Computed values

- K2MnS2 (Ibam, No. 72): PBE0 (remark: not the ground state) largest spin moment on one atom 4.295 μB [experiment: ordered moment 2.279 μB (orthorhombic K2MnS2 type, single crystal, for Mn, 4 K, single-crystal neutron diffraction)]
- Ta3CoGa2C (Fd-3m, No. 227): PBE largest spin moment on one atom 0.000 μB
- MgFe3O2F6 (P21/c, No. 14): r2SCAN largest spin moment on one atom 4.020 μB
- Ca3Mg2Ni13 (R-3m): PBE largest spin moment on one atom 0.390 μB
- HgBa2FeO4 (P4/mmm, No. 123): PBEsol largest spin moment on one atom 2.675 μB
- skutterudite EuOs4Sb12: PBE+U largest spin moment on one atom 6.740 μB
- VSeTe, free-standing 2D crystal, biaxial strain ε_∥ = +1%: r2SCAN largest spin moment on one atom 1.238 μB
- BaCaMn2O6 (P-6m2, No. 187): PBEsol (remark: not the ground state) largest spin moment on one atom 2.437 μB
- TiVO4 (Cm), +2.4% biaxial strain in the (010) plane: r2SCAN largest spin moment on one atom 1.055 μB
- beta-Mn2V2O7 (C2/m), -2.4% uniaxial strain along [010]: PBE largest spin moment on one atom 4.120 μB, energy relative to the unstrained cell 1.969 meV/atom, uniaxial stress, positive in tension -2.003 GPa [experiment: unstrained Mn2V2O7 (alpha, triclinic, P-1): ordered moment 5.19 μB (single crystal, for Mn, 4 K, single-crystal neutron diffraction refinement)]
- W2VN3 (P-6, No. 174): PBE (remark: doubtful: the smearing may have much effect on the result) largest spin moment on one atom 0.001 μB
- MnFePdNi5 (P4/mmm, No. 123): PBEsol largest spin moment on one atom 3.402 μB
- Li2Mn3F8 (R-3m, No. 166): rev-vdW-DF2 largest spin moment on one atom 4.548 μB
- LiCrAsI (P3m1, No. 156): PBE largest spin moment on one atom 2.903 μB
- NiWO4 (P2/c), spins alternating (001) planes: PBEsol largest spin moment on one atom 1.454 μB, energy relative to the ferromagnetic start -18.01 meV per Ni atom [experiment: NiWO4 (P2/c): ordered moment 2.25 μB (single crystal, for Ni, single-crystal neutron diffraction)]
- MnHgSSe (P3m1, No. 156): PBE largest spin moment on one atom 4.801 μB
- NiBr2 (R-3m), +2.4% biaxial strain in the (0001) plane, other dimensions held: PBE largest spin moment on one atom 1.412 μB [experiment: unstrained NiBr2 (CdCl2 type, R-3m): ordered moment 2 μB (for Ni)]
- CdNiCl4 (C2/m, No. 12), ε_[010] = +1.2%, uniaxial: rVV10 largest spin moment on one atom 1.495 μB, energy relative to the unstrained cell 0.597 meV/atom, uniaxial stress, positive in tension 0.702 GPa
- FeCo2O4 (Imma, No. 74): PBE+U largest spin moment on one atom 4.270 μB
- Mo3VTe8 (P-6m2): LDA largest spin moment on one atom 0.800 μB
- Ni2Ti2N3F3 (R3, No. 146), under biaxial strain of -2% in the (0001) plane: PBE largest spin moment on one atom 1.359 μB, energy relative to the unstrained cell 9.722 meV/atom, mean in-plane stress, positive in tension -6.608 GPa
- VTaO4 (P-4m2, No. 115): r2SCAN largest spin moment on one atom 1.864 μB
- La2MnAlO6 (P4/mmm), at 12 GPa: PBE (remark: doubtful) largest spin moment on one atom 2.755 μB
- Rb2Co3ZrF12 (R-3m): PBE+U largest spin moment on one atom 2.790 μB